DFT results

## Zr4Au4Al3Ga (P-43m)
HSE06 results
calculated band gap: 0.89 eV

## AgCuF6 (R-3), (11-20) surface, 5.2 Å film
r2SCAN results
calculated band gap: 0.61 eV

## Ca2CdO3 (P-3m1), (10-10)-oriented surface, slab thickness = 5.9 Å
HSE06 results
calculated band gap: 2.81 eV

## BaTa2O6 (P-31m)
HSE06 results
calculated band gap: 5.92 eV
lab value: BaTa2O6 (orthorhombic): band gap 4.1 eV

## La2YIn3S6 (C2/m)
sX-LDA results
calculated band gap: 1.50 eV

## YbRu2Ge2 (I4/mmm)
PBEsol results
calculated band gap: 0.00 eV

## BaScIrO6 (P312), (11-20)-oriented surface, slab thickness = 8.0 Å
HSE06 results
calculated band gap: 0.00 eV

## LaTaN2O (Pbcm), (010)-oriented surface, slab thickness = 11.2 Å
vdW-DF results
calculated band gap: 1.66 eV
lab value: bulk LaTaN2O (C2/m): band gap 1.99 eV (powder, diffuse reflectance)

## Hf (Im-3m)
MN15-L results
calculated band gap: 0.00 eV
lab value: Hf (hcp, P63/mmc): band gap 0 eV (a metal, no gap)

## TaMo10 (C2/m), (110)-oriented surface, slab thickness = 8.3 Å
HSE06 results
calculated band gap: 0.00 eV

## Pb3S2Te (C2/c), (010)-oriented surface, slab thickness = 13.0 Å
HISS results
calculated band gap: 1.61 eV

## La2AsSe (P4/mmm), (110)-oriented surface, slab thickness = 6.1 Å
r2SCAN results
calculated band gap: 0.00 eV